spinel Co2SiO4, moments aligned ferromagnetically by PBE → volume per atom 9.7 A^3/atom [measured: Co2SiO4 (Pnma): volume 10.62 Å³/atom (diffraction)]
PbSiBi2 (R3m), constrained to the PbGeBi2 lattice by LDA → density of states within about 0.2 eV of the Fermi energy 0.594 states/eV per atom, Fermi-surface average of v_F 8.180 10⁵ m/s
PtNiGeSi (Pm), -1.5% biaxial strain in the (001) plane by PBE → density of states within about 0.2 eV of the Fermi energy 0.373 states/eV per atom, strain energy 5.104 meV atom⁻¹, mean in-plane stress (negative in compression) -3.735 GPa
PbSnO3 (P4mm) by PBE (remark: doubtful: it includes the strain energy of another functional's geometry) → ΔE_f -1.30 eV atom⁻¹
Nb2O5 (I4/mmm) by LDA → calculated direct band gap 0.953 eV [measured: Nb2O5 (orthorhombic, Pbam): band gap 3.5 eV]
CoFe (Cmmm) by MACE-MPA-0 (machine-learned potential) → volume per atom 11.6 A^3/atom [measured: CoFe (Pm-3m): volume 11.66 Å³/atom (diffraction)]
half-Heusler LaPtBi (F-43m) by HSEsol → calculated bandgap energy 0.00 eV
NaPt4Sb2 (R-3m) by r²SCAN → volume per atom 20.0 A^3/atom
LuPb2NbO6 (P4/mmm) by PBEsol → ΔE_f -2.21 eV atom⁻¹
ordered Ge1.5Sn1.5N4 (P-6), under biaxial strain of -2.4% in the (0001) plane by PET-MAD-S 1.6 (machine-learned potential) → volume per atom 13.8 A^3/atom
Cd3SSeTe (P3m1) by SevenNet-0 (machine-learned potential) → volume per atom 24.5 A^3/atom
WZ InP by PBEsol → elastic modulus C33 131.8 GPa, elastic modulus C44 26.71 GPa, Voigt-Reuss-Hill Poisson ratio ν_VRH 0.294, theoretical Vickers hardness (H_v, empirical model) 4.863 GPa, isotropic aggregate V_P 4.802 km/s, transverse sound velocity v_t of the polycrystalline aggregate 2.595 km/s [measured: InP (F-43m): longitudinal speed of sound 5.13 km/s; InP (zincblende, F-43m): Poisson's ratio 0.369 (300 K, stress and strain within {111} plane; derived from measured elastic constants, ultrasonic wave velocity), Knoop hardness 535 kgf/mm², or 5.25 GPa (300 K), transverse speed of sound 3.1 km/s (300 K)]